DFT (PBE) run on monoclinic Cu2La2S3Se in P2_1, spin-paired calculation finished: density = 5.61 g/cm³, cohesive energy = 4.86 eV/atom
DFT (r2SCAN) run on tetragonal AgInTe in P4/nmm finished: formation energy = -0.1 eV per atom
r²SCAN+rVV10 run on hexagonal As3Ca5H in P6_3/mcm finished: density = 3.49 g/cm³, energy above competing phases = -31 meV/atom, cohesive energy = 3.82 eV/atom
r²SCAN+D4 run on WO3 in Pna21 finished: formation energy = -2.3 eV per atom [measured: WO3 (P21/c): formation enthalpy -842.9 kJ/mol]
evGW0 run on tetragonal H2O2Si in P4_12_12 finished: theoretical band gap = 11.5 eV
DFT (r2SCAN) run on GdMg8Ru in P4/mmm finished: density = 3.41 g/cm³, energy above competing phases = 44 meV/atom, cohesive energy = 2.44 eV/atom, states at Fermi level = 0.38 per eV per atom
diffusion Monte Carlo on cohesion (with LDA's fixed nodes) run on rhombohedral O6ScY3 in R-3 finished: cohesive energy by diffusion Monte Carlo = 7.18 eV per atom
DFT (r2SCAN) run on monoclinic Er4O9Sc2 in C2/m finished: formation energy = -3.9 eV per atom
DFT (r2SCAN) run on trigonal BaHfNa2O8Si2 in P-3 finished: electronic permittivity by r2SCAN = 3.10
hybrid DFT (HSE06) run on HeCdV2O6 in C2/m finished: theoretical least direct gap = 4.14 eV
r²SCAN+rVV10 run on tetragonal Bi2O4Pd in I4mm finished: net magnetic moment = 0.0 μB per atom
r²SCAN+rVV10 fit to orders, mean field run on K2CrCl4 in Cmce finished: mean-field Curie temperature by the fit to orders = 557 K